{"compound": "Ti3TaMoAl", "space_group": "I4/mmm", "method": "optB86b-vdW", "formation energy [eV/atom]": -0.15}
{"compound": "Mg2GaPN4", "space_group": "Pmn21", "method": "DFT-PBEsol", "electron effective mass [m_e]": 0.31}
{"compound": "Y2PtO2", "space_group": "I4/mmm", "method": "DFT-PBEsol", "remark": "without LO-TO splitting", "highest zone-center phonon [cm-1]": 571}
{"compound": "BaPd2P2", "space_group": "I4/mmm", "method": "DFT-PBEsol", "volume [Å³/atom]": 20.1}
{"compound": "MgCdS2", "space_group": "I-42d", "method": "optPBE-vdW", "volume [Å³/atom]": 24.6}
{"compound": "trigonal Ti₅NbN₆", "space_group": "P-3m1", "method": "SevenNet-l3i5 (machine-learned potential)", "volume [Å³/atom]": 9.8}
{"compound": "MgLiVO4", "space_group": "Cmcm", "method": "DFT-HSE06", "remark": "without LO-TO splitting", "highest zone-center phonon [cm-1]": 945}
{"compound": "LiMgHgP", "space_group": "F-43m", "method": "DFT (LDA)", "formation energy [eV/atom]": -0.38}
{"compound": "cubic Ba₂SrNa", "space_group": "F-43m", "method": "DFT-r2SCAN", "formation energy [eV/atom]": 0.08}
{"compound": "tetragonal Hg₂SnSiAs₄", "space_group": "I-42m", "method": "AM05", "density of states within about 0.2 eV of the Fermi level [states/eV per atom]": 0.129}
{"compound": "Mg2CdHgTe4", "space_group": "I-4", "method": "DFT-PBEsol", "remark": "doubtful", "static dielectric constant": 11.4}
{"compound": "rhombohedral Ge₃H₁₂GaN", "space_group": "R3m", "method": "vdW-DF2", "electron effective mass [m_e]": 0.45}
{"compound": "monoclinic CsRbThPbS₄", "space_group": "P2/m", "method": "MS0", "formation energy [eV/atom]": -1.50}
{"compound": "SrV2PdO8", "space_group": "P-3", "method": "LC-ωPBE", "volume [Å³/atom]": 13.7}
{"compound": "trigonal Mg₂Zn₄S₃Te₃", "space_group": "P3m1", "method": "LDA+U+SOC", "calculated band gap [eV]": 0.15}
{"compound": "tetragonal TaTiRu₃Co₃", "space_group": "P4mm", "method": "DFT-PBEsol", "remark": "without LO-TO splitting", "highest zone-center phonon [cm-1]": 258}
{"compound": "rhombohedral LiGeP", "space_group": "R3m", "method": "TASK", "hole mass (harmonic mean over directions) [m_e]": 0.501}
{"compound": "MnIr3", "space_group": "P4/mmm", "system": "+0.75% biaxial strain in the (110) plane", "method": "DFT-PBEsol", "remark": "not the ground state", "lattice constant a [Å]": 3.778, "lattice constant c [Å]": 3.805, "density [g/cm³]": 19.31, "mean distance to the nearest neighbour [Å]": 2.657, "shortest distance from Mn to its first shell of neighbours [Å]": 2.657, "longest distance from Mn to its first shell of neighbours [Å]": 2.686}
{"compound": "cubic HfCu₄Pt", "space_group": "F-43m", "method": "DFT-PBEsol", "density of states within about 0.2 eV of the Fermi level [states/eV per atom]": 0.419, "shear modulus (Hill average) [GPa]": 76.09, "Young's modulus (Hill average) [GPa]": 202.1, "elastic constant C11 [GPa]": 301.5, "elastic constant C12 [GPa]": 142.7, "elastic constant C44 [GPa]": 73.95}
{"compound": "W2IrNi", "space_group": "Pmm2", "system": "-1.5% uniaxial strain along [100]", "method": "DFT-HSE06", "volume [Å³/atom]": 13.9}
{"compound": "rhombohedral MnGe₄S₂Se₃", "space_group": "R3m", "method": "DFT-PBEsol", "remark": "not the ground state", "magnetic moment [μB/atom]": 0.50}
{"compound": "monoclinic K₄PdPtS₄", "space_group": "Cm", "method": "DFT-r2SCAN", "formation energy [eV/atom]": -1.10}
{"compound": "tetragonal BaAu₂Ga₂", "space_group": "I4/mmm", "method": "DFT-PBEsol", "resistivity times mean free path, ρλ (in the basal plane) [10⁻¹⁶ Ω m²]": 9.253, "resistivity times mean free path, ρλ (along c) [10⁻¹⁶ Ω m²]": 26.99, "Poisson's ratio (Hill average)": 0.375, "longitudinal speed of sound in a polycrystal [km/s]": 3.127, "transverse speed of sound in a polycrystal [km/s]": 1.397, "elastic Debye temperature [K]": 166.4}
{"compound": "orthorhombic CrMo₂Ir₆Zn₃", "space_group": "Cmmm", "method": "mBEEF", "density of states within about 0.4 eV of the Fermi level [states/eV per atom]": 0.542}
{"compound": "cubic MgIrSb", "space_group": "F-43m", "method": "DFT-r2SCAN", "formation energy [eV/atom]": -0.45}
{"compound": "orthorhombic GaAl₃As₃Sb", "space_group": "Amm2", "method": "GFN1-xTB (tight binding)", "volume [Å³/atom]": 23.2}
{"compound": "monoclinic W₂O₂ClF₅", "space_group": "C2/m", "method": "r2SCAN+rVV10", "formation energy [eV/atom]": -2.39}
{"compound": "trigonal MgSnN₂", "space_group": "P3m1", "method": "PET-OMAD-S (machine-learned potential)", "formation energy [eV/atom]": -0.35}
{"compound": "rhombohedral PtTe", "space_group": "R3m", "experiment": "PtTe (P63/mmc): volume 19.93 Å³/atom (diffraction)", "method": "HISS", "volume [Å³/atom]": 22.0}
{"compound": "orthorhombic Cs₃TaS₂Se₂", "space_group": "Fmm2", "system": "+2% (001) biaxial strain", "method": "DFT-HSE06", "lattice constant a [Å]": 10.99, "lattice constant b [Å]": 13.66, "lattice constant c [Å]": 8.814, "density [g/cm³]": 4.025, "mean distance to the nearest neighbour [Å]": 2.785, "shortest distance from S to its first shell of neighbours [Å]": 2.253}
{"compound": "tetragonal TiHfSb", "space_group": "I4/mmm", "method": "DFT-r2SCAN", "density of states within about 0.2 eV of the Fermi level [states/eV per atom]": 0.901}
{"compound": "hexagonal Na₂TiF₆", "space_group": "P-62m", "method": "TASK", "electron effective mass [m_e]": 3.23}